First-principles data

AlAs [R-3m], using the AlSb cell parameters
functional: DFT (PBE)
C44: -4.49 GPa

YCu2Er [Fm-3m]
functional: SevenNet-l3i5 (machine-learned potential)
longitudinal wave speed cL in a polycrystal: 3.684 km s⁻¹
polycrystalline shear wave velocity: 1.797 km s⁻¹
θD from elastic constants: 219.1 K

Na4BaGdSi8 [Ima2]
functional: PBE+U
a-axis lattice constant: 10.03 Å
b lattice parameter: 16.98 Å
c: 7.972 Å

NaCl-type InTe, biaxially strained by -3.6% in the (001) plane
functional: PBE+D3(BJ)
volume: 28.2 Å³/atom
expt.: unstrained InTe (Fm-3m): volume = 29.22 Å³/atom (diffraction)

nickeline (NiAs)
functional: DFT (PBEsol)
average DOS within approximately ±0.2 eV of the Fermi level: 0.562 states/eV per atom
average band velocity magnitude at EF: 5.439 10⁵ m/s

tetragonal BaO2, shear strain of +3.6% between the [001] and [100] directions
functional: DFT (PBE)
nearest-neighbor distance averaged over all atoms: 1.903 Å
shortest O–X distance (X in the first shell): 1.499 Å
longest O–neighbour distance in the first coordination sphere: 1.499 Å

KGaBr3 [R3c]
functional: revPBE+D3(BJ)
remark: doubtful: it includes the strain energy of another functional's geometry
E_f: -1.35 eV per atom

Ag2SeP [R-3m], at 2.5 GPa
functional: DFT (PBEsol)
a-axis lattice constant: 3.764 Å
c: 17.49 Å
density: 7.559 g/cm³
nearest-neighbor distance averaged over all atoms: 2.584 Å
shortest P–X distance (X in the first shell): 2.549 Å
longest P–neighbour distance in the first coordination sphere: 2.549 Å

Ba2ZnReO6 [Fm-3m]
functional: MS2
total magnetic moment per atom: 0.10 μ_B/atom
expt.: net moment = 0.024 μB/atom (roughly, the net moment of a canted ferromagnet, at 2 K, by SQUID magnetometry, on a polycrystal)

PtPdSi2 [Pmn2_1], +2.4% axial strain in the [100] direction
functional: DFT (PBEsol)
average DOS within approximately ±0.2 eV of the Fermi level: 0.225 states/eV per atom
strain energy: 3.016 meV per atom
tension-positive uniaxial stress: 2.769 GPa

La3Si2N3O4 [Immm], biaxially strained by +0.75% in the (001) plane
functional: revTPSS
conduction-band effective mass: 0.47 m0

Pt2Ru2GeSi3 [Pm], using the Pt2Ni2GeSi3 cell parameters
functional: DFT (PBEsol)
nearest-neighbor distance averaged over all atoms: 2.393 Å
mean bond length between the Ru site and its 10 nearest neighbours: 2.571 Å

ScSb3SeTe5 [Pm]
functional: PBE+D3(BJ)
orientationally averaged effective hole mass (harmonic average): 0.124 m0

Sr3Ru2SnO9 [P4/mmm], -1% biaxial strain in the (110) plane
functional: MACE-MPA-0 (machine-learned potential)
strain energy: 2.154 meV per atom
mean in-plane stress (negative in compression): -2.665 GPa

Ga8Te3Se3S2 [Cm], +3% uniaxial strain along [010]
functional: PBE+D3(BJ)
a-axis lattice constant: 32.82 Å
b lattice parameter: 3.973 Å
c: 6.593 Å
density: 4.865 g/cm³
nearest-neighbor distance averaged over all atoms: 2.476 Å
shortest Te–X distance (X in the first shell): 2.645 Å

alpha-LiAlO2
functional: HSE06@PBE
theoretical direct band gap: 8.418 eV

Zr2TiPtSi4 [Pm], biaxially strained by +1% in the (001) plane
functional: r2SCAN meta-GGA
remark: doubtful
shortest Pt–X distance (X in the first shell): 2.402 Å

Ga2B3N4As [R3m], biaxially strained by +1.2% in the (0001) plane
functional: PBE+D3(BJ)
ε⊥ (normal to the (0001) plane): -0.078 %

Pb2SnTiO6 [P4/mmm]
functional: r²SCAN+rVV10
volume: 12.7 Å³/atom

InN, -1.5% axial strain in the [0001] direction
functional: DFT (PBE)
wavenumber of the lowest-lying optical phonon at the Brillouin zone centre (negative if imaginary): 84.16 cm^-1

LiAsSe2 [Cc]
functional: PBE+D3
E − E(C2/m): -14.13 meV per atom

TiMoH [Cm], biaxially strained by -1.6% in the (100) plane
functional: DFT (PBE)
a-axis lattice constant: 4.882 Å
b lattice parameter: 3.096 Å
c: 4.503 Å
density: 7.112 g/cm³
nearest-neighbor distance averaged over all atoms: 1.859 Å
shortest Ti–X distance (X in the first shell): 1.893 Å

ZrSnS2Se2, 2D sheet
functional: r2SCAN meta-GGA
ionization energy: 6.55 eV

Ge3N4 [I-43d], -2.4% uniaxial strain along [110]
functional: MACE-MPA-0 (machine-learned potential)
volume: 11.7 Å³/atom

CrGaS2I2, 2D sheet
functional: r2SCAN meta-GGA
total magnetic moment per atom: 0.50 μ_B/atom

CdTe, (001) in-plane biaxial strain of +2.4%, no out-of-plane cell relaxation
functional: DFT (PBE)
strain energy: 8.424 meV per atom
mean in-plane stress (negative in compression): 1.640 GPa

kyanite (Al2SiO5) [P-1]
functional: r2SCAN meta-GGA
conduction-band effective mass: 0.42 m0

NiAs2O6 [P-31m]
functional: PET-OMat-S (machine-learned potential)
C44: 52.23 GPa
Poisson's ratio (Hill): 0.273
longitudinal wave speed cL in a polycrystal: 6.705 km s⁻¹
polycrystalline shear wave velocity: 3.746 km s⁻¹
θD from elastic constants: 572.1 K

ZrVSe2Te2, 2D sheet
functional: WC
theoretical E_gap: 0.00 eV

B2 ScCu
functional: WC
average DOS within approximately ±0.2 eV of the Fermi level: 0.684 states/eV per atom
average band velocity magnitude at EF: 4.807 10⁵ m/s

WMoO6, 2D sheet, under an in-plane biaxial strain of +2%
functional: DFT (PBE)
strain energy: 11.97 meV per atom
avg. in-plane σ2D (tension > 0): 5.580 N/m

Cd3Ga2SnO8 [Cm], (001) in-plane biaxial strain of +2.4%, no out-of-plane cell relaxation
functional: r²SCAN+rVV10
theoretical E_gap: 0.90 eV